First-principles data

| compound | space group | system | theory | result | observed |
|---|---|---|---|---|---|
| LiCu₅V₂O₈(101) | P4̄2m | - | r2SCAN+U+rVV10 | surface energy per unit area 0.8 J/m2 | - |
| antiperovskite Sr₃PbO | Pm3̄m | - | r2SCAN+rVV10 | crystallographic density Dx 5.94 g/cm3; energy relative to the most stable decomposition products -55 meV per atom; E_coh 4.05 eV/atom; D(EF) 0.00 per eV per atom | - |
| BiMg2Se3F | P-1 | - | r2SCAN+rVV10 | energy relative to the most stable decomposition products 65 meV per atom; E_coh 3.72 eV/atom | - |
| NaLiCuOF₂ | P1 | - | r²SCAN | cell volume per atom 10 Å^3/atom | - |
| ScIn₄N₅ | I4/m | - | r²SCAN | cell volume per atom 12 Å^3/atom | - |
| WCu₃ | P3̄ | - | r²SCAN | cell volume per atom 13 Å^3/atom | - |
| IrTa₂O₇ | P1 | - | r2SCAN+rVV10 | calculated minimum direct energy gap 0.28 eV | - |
| BiCo2GaO5 | Pca21 | - | r2SCAN+U+rVV10 | cell volume per atom 13 Å^3/atom | - |
| Ba₅CAs₂ | P1 | - | r²SCAN | formation energy per atom -0.9 eV/atom | - |
| NiAs-type CuSn | P6₃/mmc | - | r²SCAN | cell volume per atom 19 Å^3/atom | volume 19.33 Å³/atom (diffraction) |
| Li6Ni2CuN3 | R-3 | u: 7.0, double counting: fixed, bands: r2scan, kelvin: 600 | r2SCAN+DMFT at 600 K with U = 7 eV and a fixed double counting | proportion of states on the magnetic ions at the poorer edge of the DMFT band gap, defined as 0 if the gap is absent or set by a broad band 0.00 % | - |
| GeSiO₄ | P4̄2₁m | - | r²SCAN | formation energy per atom -2.3 eV/atom | - |